We ran HSE06 on copper aluminum selenide in P3m1, trigonal and found that its cell volume per atom is 22.2 A^3/atom. As measured, CuAlSe2 (I-42d) has a volume of 21.54 Å³/atom (diffraction).
When Ca2SnS3 in P-3m1 is calculated with LDA, the computed E_gap is 1.53 eV.